DFT results

GGA-PBEsol predicts that gamma-Si3N4 in Fd-3m ((001) in-plane biaxial strain of -1.6%) has a mean in-plane normal stress in the tension-positive convention of -10.17 GPa. GFN1-xTB (tight binding) gives orthorhombic Ge3Si5 in Amm2 (under uniaxial strain of -1.6% in the [010] direction) (remark: without LO-TO splitting) a top zone-centre optical mode of 437 1/cm. PET-OMAD-S (machine-learned potential) predicts that Ag in Im-3m has a cell volume per atom of 17 Å^3/atom. Measurements on Ag (Fm-3m) find a volume of 17.06 Å³/atom (diffraction). r²SCAN gives In6AlP4As3 in R3m a hole effective mass (harmonic mean over directions) of 0.163 m_0. GGA-PBE gives orthorhombic RuCo7 in Amm2 a length of lattice vector a of 2.530 Å, a b-axis lattice constant of 8.137 Å, a lattice parameter c of 8.739 Å, a theoretical density of 9.480 g/cc, a nearest-neighbor distance averaged over all atoms of 2.463 Å and a min. Ru–1NN distance of 2.530 Å. PW91 predicts that CsCl-type TlBr in Pm-3m has an electron effective mass m* of 0.18 m_0. When TlBr (Pm-3m) is measured, the electron mass is 0.52 m_e (polaron mass, low temperature, cyclotron resonance). PBE+D3 predicts that LiInO2 in R-3m (remark: doubtful) has a hole effective mass (harmonic mean over directions) of 1.164 m_0. HSE06@PBE predicts that monoclinic Cd6S5Se in Cm ((001) in-plane biaxial strain of +2%) has a calculated band gap of 1.8 eV.